DFT results

DFT-r2SCAN run on tetragonal SrPt2Cd4 intermetallic in P42/mnm, no. 136 finished: volume per atom = 21.9 Å^3/atom [measured: volume = 21.71 Å³/atom (293 K, diffraction)]
DFT-r2SCAN run on Cr4Ni15Ga in P4/mmm finished: volume per atom = 11.0 Å^3/atom
DFT-r2SCAN run on MoSi2-type FeAl2 in I4/mmm finished: volume per atom = 12.7 Å^3/atom
DFT-r2SCAN run on hexagonal scandium zirconium selenide (ScZrSe3) in P-6c2, no. 188 finished: volume per atom = 24.4 Å^3/atom